VAg2PO6 [#12], biaxially strained by +2% in the (100) plane by PET-MAD-S 1.6 (machine-learned potential) → energy relative to the unstrained cell 5.733 meV/atom, mean in-plane stress, positive in tension 3.644 GPa
Pb4SnSTe4 [R-3m] by PET-OMAD-S (machine-learned potential) → shear modulus (Hill average) 20.71 GPa, Young's modulus (Hill average) 53.39 GPa, elastic constant C11 69.29 GPa, elastic constant C12 21.45 GPa, elastic constant C13 35.96 GPa, elastic constant C33 54.32 GPa
La8Sb3As2S3 [#12], uniaxial strain ε = +1% along [001] by DFT-PBEsol → density of states within about 0.4 eV of the Fermi level 0.384 states/eV per atom, energy relative to the unstrained cell 0.696 meV/atom, uniaxial stress, positive in tension 0.771 GPa
Na2LaSbTe3S [Pm] by r2SCAN+D3(BJ)+SOC → formation energy -1.19 eV/atom
NbLa3O7 [#63] by DFT-PBEsol → calculated smallest direct gap 3.046 eV
VRh [P4/mmm] by hybrid DFT (HSE06) → elastic constant C13 188.3 GPa, elastic constant C33 434.4 GPa, elastic constant C44 110.4 GPa, Poisson's ratio (Hill average) 0.338, longitudinal speed of sound in a polycrystal 6.396 km/s, transverse speed of sound in a polycrystal 3.162 km/s
indium [#225] by DFT-PBEsol → volume 25.6 Å³/atom; vs experiment: In (I4/mmm): volume = 26.02 Å³/atom (diffraction)
Al9Cu4Ni2 [#164] by LAK → density of states within about 0.4 eV of the Fermi level 0.214 states/eV per atom
Si2H2Cl4 [P21/c], at 4 GPa by r2SCAN+rVV10 → lowest optical phonon at the zone centre (negative if imaginary) 55.47 cm⁻¹
ordered In0.8Al0.2P0.8As0.2 [#160] by MACE-MPA-0 (machine-learned potential) → formation energy -0.28 eV/atom
In2Co2Pd3 [#12], biaxially strained by +1.5% in the (100) plane by DFT-PBEsol (remark: doubtful: the average over energy may be far from the value at the Fermi level itself, and can even change the other way) → density of states within about 0.2 eV of the Fermi level 0.882 states/eV per atom
Nb2Pt [P4/nmm] by DFT-PBEsol → lowest optical phonon at the zone centre (negative if imaginary) 72.15 cm⁻¹